Computed values

When tetragonal InLiO (P4/mmm) is calculated with AM05, the mean atomic volume is 13 A^3/atom.
When Ba4CaZr5O15 (Cmmm) (+1% uniaxial strain along [001]) is calculated with PET-OMat-S (machine-learned potential), the mean atomic volume is 15 A^3/atom.
When monoclinic ordered Ge₀.₂₅Si₀.₇₅ (Cm) (-3% isotropic strain within the (001) plane) is calculated with GFN1-xTB (tight binding), the mean atomic volume is 22 A^3/atom.
We ran SevenNet-0+D3(BJ) (machine-learned potential) on tetragonal ordered Hf₀.₅Zr₀.₅O₂ (I4̄m2) and found that its mean atomic volume is 14 A^3/atom.
When monoclinic VSn₃S₆Se₂ (P2/m) (-0.8% isotropic strain within the (001) plane) is calculated with PBE+D3(BJ), the mean atomic volume is 22 A^3/atom.
When monoclinic titanium orthosilicate (C2) (+0.5% isotropic strain within the (001) plane) is calculated with rigid-ion Morse (force field), the mean atomic volume is 20 A^3/atom.
We ran r²SCAN on BaSr2Hf3O9 (P4/mmm) and found that its mean atomic volume is 14 A^3/atom.
When unstrained HfO2 (P21/c) is measured, the volume is 11.53 Å³/atom (diffraction). When polar orthorhombic hafnia (Pca2₁) (uniaxially strained by +1% along [100]) is calculated with GGA-PBE, the mean atomic volume is 11 A^3/atom.
When trigonal Sr₃SnTi₂O₉ (P3̄m1) is calculated with MACE-MPA-0 (machine-learned potential), the mean atomic volume is 13 A^3/atom.
Experimentally, unstrained Fe3N (P6322) has a volume of 10.58 Å³/atom (diffraction). When ε-triiron nitride (+2% isotropic strain within the (112̄0) plane) is calculated with MACE-MPA-0 (machine-learned potential), the mean atomic volume is 10 A^3/atom.
We ran DFT-LDA on monoclinic RbKH₄N₂ (Pm) (uniaxially strained by +0.75% along [100]) and found that its mean atomic volume is 13 A^3/atom.
When Hf2SSe3 (P3m1) is calculated with rev-vdW-DF2, the mean atomic volume is 24 A^3/atom.
When tetragonal TaMo₃ (I4/mmm) is calculated with EAM (force field), the mean atomic volume is 16 A^3/atom.
We ran GGA-PBE on tetragonal ordered W₀.₅Mo₀.₅O₃ (P4mm) (4.5 GPa) and found that its mean atomic volume is 14 A^3/atom.
When orthorhombic ordered PbS₀.₇₅Se₀.₂₅ (Cmmm) is calculated with PET-OMat-S (machine-learned potential), the mean atomic volume is 28 A^3/atom.
Experimentally, unstrained SrBiO2I (Cmcm) has a volume of 22.80 Å³/atom (diffraction). We ran GGA-PBEsol on orthorhombic SrBiO₂I (Cmcm) (+0.5% isotropic strain within the (010) plane) and found that its mean atomic volume is 23 A^3/atom.
When trigonal ordered Sn₁.₅Si₀.₅C (P3m1) (4 GPa) is calculated with DFT-LDA, the mean atomic volume is 17 A^3/atom.
In experiments on unstrained La2S3 (Pnma), the volume is 25.78 Å³/atom (diffraction). We ran DFT-LDA on La2S3 (Pnma) (+1.5% biaxial strain in the (001) plane) and found that its mean atomic volume is 24 A^3/atom.
When orthorhombic ordered Ga₀.₂Al₀.₈P (Imm2) is calculated with GGA-PBE, the mean atomic volume is 21 A^3/atom.
When TaNbMoP3 (R3) (-0.8% biaxial strain in the (10-10) plane) is calculated with GGA-PBEsol, the mean atomic volume is 15 A^3/atom.
When tetragonal AuGaO₂ (P4mm) is calculated with r2SCAN+rVV10, the mean atomic volume is 14 A^3/atom.
We ran MACE-MPA-0+D3(BJ) (machine-learned potential) on rhombohedral HgZnSeTe (R3m) and found that its mean atomic volume is 29 A^3/atom.
Measurements on BaSe (Fm-3m) find a volume of 35.94 Å³/atom (diffraction). When rocksalt barium selenide (Fm3̄m) is calculated with GGA-PBEsol, the mean atomic volume is 36 A^3/atom.
We ran vdW-DF-C09 on trigonal ordered GeS₁.₅Te₀.₅ (P3m1) and found that its mean atomic volume is 22 A^3/atom.
When trigonal ordered In₀.₅Ga₀.₅N (P3m1) (+3% isotropic strain within the (0001) plane) is calculated with MACE-MPA-0 (machine-learned potential), the mean atomic volume is 14 A^3/atom.
We ran GGA-PBEsol on rhombohedral ordered ZnS₀.₅Te₀.₅ (R3m) (+1.6% isotropic strain within the (0001) plane) and found that its mean atomic volume is 24 A^3/atom.
When monoclinic ordered W₀.₅Mo₁.₅N (C2/m) (+2% isotropic strain within the (010) plane) is calculated with DFT-LDA, the mean atomic volume is 12 A^3/atom.
When tetragonal scandium tantalate (P4̄m2) (1.5 GPa) is calculated with DFT-LDA, the mean atomic volume is 10 A^3/atom.
We ran PET-OMat-S (machine-learned potential) on RuCoSi2 (P21) and found that its mean atomic volume is 12 A^3/atom.
When In2AlN3 (P-3m1) is calculated with PET-OMat-S (machine-learned potential), the mean atomic volume is 11 A^3/atom.
Experimentally, unstrained ZnTe (F-43m) has a volume of 28.22 Å³/atom (diffraction). We ran bond-order (force field) on zincblende zinc telluride (+0.75% isotropic strain within the (001) plane) and found that its mean atomic volume is 28 A^3/atom.
We ran revPBE on CdHgSTe (P3m1) and found that its mean atomic volume is 33 A^3/atom.